DFT results

## NaO3 (P21)
vdW-DF-C09 results
cell volume per atom: 13.1 Å3/atom
measured: NaO3 (Imm2): volume 13.33 Å³/atom (diffraction)

## Ba₂OTe (P4/nmm, No. 129)
LDA results
calculated smallest valence-to-conduction band gap at the same k-point: 1.666 eV
measured: optical gap 3.0 eV (approximate value)

## Si₄GeSn₃ (P2, No. 3), uniaxial [001] strain of +1.2%
r²SCAN results
remark: without LO-TO splitting
highest Γ-point phonon frequency: 417 1/cm

## Rb2SrOsO6 (Fm-3m)
r²SCAN results
remark: doubtful
directional harmonic mean hole mass ⟨1/mh*⟩⁻¹: 2.974 m_e

## Al₂RhIr (Cmme, No. 67)
HSE results
electronic DOS in a window of about ±0.2 eV centered on the Fermi energy: 0.367 states/eV per atom

## GeAl2ZrO6 (P-3m1)
HSE results
remark: doubtful: it includes the strain energy of another functional's geometry
ΔHf: -2.55 eV per atom

## InCoSc₂ (P4/mmm, No. 123)
v2-sregTM results
magnetic moment: 0.22 μ_B/atom

## PdF2-type MgF₂
GGA-PBEsol results
vt (polycrystal): 4.168 km s⁻¹
elastic Debye temperature θD: 640.2 K
measured: MgF2 (rutile type, P42/mnm): Debye temperature 602 K (derived from elastic constants); MgF2 (rutile, P42/mnm): transverse speed of sound 4.164 km/s (polycrystal, 298 K, ultrasonic pulse)

## NaCoF6 (R-3)
SCAN+rVV10 results
remark: doubtful: it includes the strain energy of another functional's geometry
ΔHf: -2.01 eV per atom

## TlRbS₂ (P-6m2, No. 187)
SCAN+rVV10 results
conduction-band effective mass: 0.32 m_e

## NiHfC (P-62m, No. 189)
GGA-PBEsol results
stiffness matrix element C44: 143.0 GPa
VRH Poisson's ratio: 0.311
longitudinal sound velocity vl (polycrystalline): 5.669 km s⁻¹
vt (polycrystal): 2.970 km s⁻¹
elastic Debye temperature θD: 445.7 K

## AlLu₂CaO (P4/mmm, No. 123)
GGA-PBEsol results
lowest q = 0 optical phonon frequency ν_opt (minus sign if imaginary): 95.35 1/cm
basal-plane ρe-ph at 300 K: 26.56 μΩ·cm
phonon-limited resistivity along the c axis at 300 K: 31.84 μΩ·cm
total EPC strength λ: 0.345
300 K electron mean free path: 7.558 nm

## Cs2SI2Cl2Br2 (Fmmm)
PET-MAD-S 1.6 (machine-learned potential) results
elastic Debye temperature θD: 148.2 K

## Ruddlesden-Popper Ba2ZrO4 (I4/mmm), at 6 GPa
LDA results
calculated band gap: 2.95 eV

## Nb2AsP (Imm2)
BEEF-vdW results
ΔHf: -0.80 eV per atom

## HfSrP₂O₈ (C2/m, No. 12)
MACE-MPA-0 (machine-learned potential) results
remark: without LO-TO splitting
highest Γ-point phonon frequency: 1152 1/cm

## Y2HfC3 (I4/mmm)
HSE results
calculated band gap: 0.00 eV

## MnW₃ (Cmmm, No. 65)
HSE03 results
electronic DOS in a window of about ±0.2 eV centered on the Fermi energy: 0.460 states/eV per atom
spin polarization near EF: 27.23 %
largest local magnetic moment (spin contribution): 3.960 μ_B

## ScY4N5 (I4/m), on the lattice of ScIn4N5
HSE results
remark: without LO-TO splitting
highest Γ-point phonon frequency: 599 1/cm

## Zn₅Se₃STe (Cm, No. 8)
GW (G0W0@HSE06) results
calculated band gap: 2.55 eV

## BiAl₂SbTe₄ (P2/m, No. 10)
r²SCAN results
ΔHf: -0.09 eV per atom

## ZnMgC₂N₄ (R-3m, No. 166), superlattice with a 2 + 2 repeat
PET-OMAD-S (machine-learned potential) results
cell volume per atom: 10.7 Å3/atom

## Pt₄WHf (Pmmm, No. 47)
r2SCAN-L results
electronic DOS in a window of about ±0.2 eV centered on the Fermi energy: 0.502 states/eV per atom

## Cd₂SSe (I-42d, No. 122)
HSE results
cell volume per atom: 27.2 Å3/atom

## Ga₄InP₃As₂ (R3m, No. 160), uniaxial [11-20] strain of +1.5%
LDA results
cell volume per atom: 21.8 Å3/atom

## Ga₂AsSb (Cm, No. 8), uniaxial [100] strain of +3%
LDA results
cell volume per atom: 25.4 Å3/atom

## In₇NP₆ (R3m, No. 160)
SevenNet-l3i5 (machine-learned potential) results
cell volume per atom: 24.7 Å3/atom

## Co₂Ni₂GeTi (P4mm, No. 99)
GGA-PBEsol results
cell volume per atom: 11.9 Å3/atom

## Al₂Ga₂Te₃Se₃ (Cm, No. 8)
r2SCAN+rVV10 results
K0: 34 GPa

## Ba4Pd4Te3Se (Imm2), +3% biaxial strain in the (010) plane, other dimensions held
HSE results
calculated band gap: 0.48 eV

## CaRb₂Cl₂I₂ (I4/mmm, No. 139), external pressure of 4.5 GPa
HSE results
calculated band gap: 5.45 eV

## AgPtTi (P4/nmm, No. 129)
SG4 results
cell volume per atom: 15.9 Å3/atom